Computed values

palladium dichloride (Pnnm) was studied in GGA-PBE, where its calculated band-gap energy equals 0.91 eV.
intermetallic RbIn4 (I4/mmm) was studied in r2SCAN+rVV10, from the Fermi surface, where its mean plasma frequency equals 4.52 eV.
intermetallic Pt3In5Bi (P3m1) was studied in r2SCAN+rVV10, where its ΔE_f equals -0.51 eV/atom.
Within the Bethe-Salpeter equation (on r2SCAN's bands), rubidium sulphide (Pnma) is found to have a BSE-calculated electron–hole binding energy of the lowest-lying spin-singlet exciton of 0.431 eV, a splitting between the lowest singlet and the lowest bright exciton of 123 meV, an energy of the first non-dark singlet exciton relative to the lowest singlet of 123 meV, a total oscillator strength of the lowest bright exciton of 0.62 per nm³ and an oscillator strength f of the lowest-energy bright exciton, maximized over light polarization of 1.9 per nm³.
Within r²SCAN, intermetallic CaIn2Pb (P4/mmm) is found to have a net magnetic moment μ of 0.00 μB/atom.
Within r²SCAN, Zr5SiSb3 (P6_3/mcm) is found to have a mean atomic volume of 21.0 Å³/atom.
Within r2SCAN+rVV10, NbNBr2 (Imm2) is found to have a conduction-band effective mass of 1.13 m_0.
CuZn2RhO4 (copper zinc rhodium oxide) (R-3m) was studied in r²SCAN, where its density ρ equals 6.35 g cm⁻³, its formation energy with respect to competing phases equals 21 meV per atom and its E_coh per atom equals 4.15 eV/atom.
Within r2SCAN+rVV10, KSr3SnSb (potassium strontium tin antimonide) (Pmc2_1) (gap: G0W0, wavelength: 1064, thickness: 500) is found to have a calculated Kane parameter E_p for the transition across the lowest direct bandgap of 0.14 eV.
Within r2SCAN+rVV10, intermetallic YbBi2 (I4/mmm) is found to have a density ρ of 9.78 g cm⁻³, a formation energy with respect to competing phases of 72 meV per atom, an E_coh per atom of 3.03 eV/atom and a density of states at the Fermi level of 0.60 per eV per atom.
intermetallic LiCu2Au (P4/nmm) was studied in r²SCAN, where its mean atomic volume equals 13.4 Å³/atom.
Within LDA, intermetallic HfMo8Ga (R-3m) (compare: mixture) is found to have a LDA equilibrium volume of 15.30 Å³/atom and a LDA formation energy of -0.067 eV/atom.
Mo2Ir2C (molybdenum iridium carbide) (R-3m) was studied in r²SCAN, where its density ρ equals 15.08 g cm⁻³, its formation energy with respect to competing phases equals 158 meV per atom, its E_coh per atom equals 6.75 eV/atom and its density of states at the Fermi level equals 0.62 per eV per atom.
bismuth tribromide (C2/m) was studied in r2SCAN+rVV10, where its net magnetic moment μ equals 0.00 μB/atom.
Within r²SCAN, monoclinic LuKRb2F6 is found to have a calculated band-gap energy of 6.12 eV.
Within r²SCAN, Cs2PbSe2 (cesium lead selenide) (C2/c) is found to have a mean atomic volume of 43.5 Å³/atom.
Ga2SiF6 (Fm-3m) was studied in G0W0 with spin-orbit coupling, where its calculated band-gap energy equals 7.41 eV.
MgAuScS3 (R3m) (temperature: 300) was studied in Boltzmann equation in PET-MAD (on a structure that the potential relaxed and DFT didn't), where its orientationally averaged κ_ph at T = 300 K from the BTE with MLIP force constants equals 3.10 W/(m K), its BTE-calculated κ_latt in the direction of easiest heat flow at 300 K (ML interatomic potential) equals 3.20 W/(m K), its smallest principal value of the MLIP-based BTE lattice thermal conductivity tensor at 300 K equals 3.00 W/(m K), its lattice thermal conductivity anisotropy ratio κ_max/κ_min at 300 K (BTE, machine-learned potential) equals 1.05, its Tr(κ_L)/3 of the isotope-pure crystal at 300 K from the phonon Boltzmann equation with an ML interatomic potential equals 3.10 W/(m K) and its mean ratio of phonon linewidth to phonon frequency at 300 K from the Boltzmann equation with MLIP force constants equals 2.9 %.
Within r2SCAN, of the electrons alone, at long wavelengths, RbCl5 (rubidium chloride) (P6_3/mmc) is found to have an optical anisotropy Δn of 1.261 and a n of 1.995.
Within GGA-PBEsol, LaRhGe2 (lanthanum rhodium germanide) (Cmcm) is found to have a ξ_clean of 354 nm, a λ⟨ω²⟩ of 119 meV², a Fermi-surface variation of the superconducting energy gap Δ of 34 %, a London magnetic penetration depth of the defect-free crystal of 54 nm and a logarithmic average phonon frequency ω_log of 11.9 meV.
Within r²SCAN, Nb3N4 (niobium nitride) (I-4m2) is found to have a ΔE_f of -1.13 eV/atom.
Within a learned potential, at 300 K with vibrations, on a structure that the potential relaxed and DFT didn't, CoMnO3 (cobalt manganese oxide) (R-3) is found to have a vibrationally corrected equilibrium volume at 300 K (machine learning interatomic potential) of 9.68 Å³/atom.
δ-TaN (Fm-3m) (compare: structure) was studied in RPBE, where its V_0 (RPBE) equals 10.93 Å³/atom and its RPBE formation energy equals -0.643 eV/atom. In experiments on TaN (P6/mmm), the volume is 11.28 Å³/atom (diffraction). In experiments on TaN (phase not stated), the formation enthalpy is -58.2 kcal/mol (298 K).
ZrTiTe2 (zirconium titanium telluride) (P-6m2) was studied in HSE, where its calculated band-gap energy equals 0.00 eV.
PbMgSe2 (lead magnesium selenide) (Pmn2_1) was studied in r2SCAN+rVV10, where its lowest optic-mode frequency ω_opt,min equals 42 cm-1, its ω_max(Γ) with LO–TO splitting equals 286 cm-1 and its combined spectral width of the hyperbolic regions equals 219 cm-1.
Within HSE, In3AsTe3 (Pmm2) is found to have a net magnetic moment μ of 0.00 μB/atom.
Within r²SCAN, Hf2PoO6 (P-31m) is found to have a ΔE_f of -2.79 eV/atom.
TlTe2 (P-3m1) was studied in r2SCAN+rVV10, where its density ρ equals 8.15 g cm⁻³, its formation energy with respect to competing phases equals 174 meV per atom, its E_coh per atom equals 2.47 eV/atom and its density of states at the Fermi level equals 0.59 per eV per atom.
V3GeN (Cmcm) was studied in r²SCAN, where its density ρ equals 6.78 g cm⁻³, its formation energy with respect to competing phases equals 15 meV per atom, its E_coh per atom equals 5.34 eV/atom and its density of states at the Fermi level equals 0.73 per eV per atom.
antifluorite disodium oxide was studied in Boltzmann equation in r2SCAN, where its directionally averaged lattice contribution to the thermal conductivity at 300 K (DFT, r2SCAN) equals 9.98 W/(m K).
Within GGA-PBE, RhCd2 (P4/mmm) is found to have a density ρ of 8.47 g cm⁻³, a formation energy with respect to competing phases of -70 meV per atom, an E_coh per atom of 2.56 eV/atom and a density of states at the Fermi level of 0.33 per eV per atom.
mercurous molybdate (P2/c) was studied in r2SCAN+rVV10, where its density ρ equals 7.15 g cm⁻³, its formation energy with respect to competing phases equals 51 meV per atom and its E_coh per atom equals 4.05 eV/atom.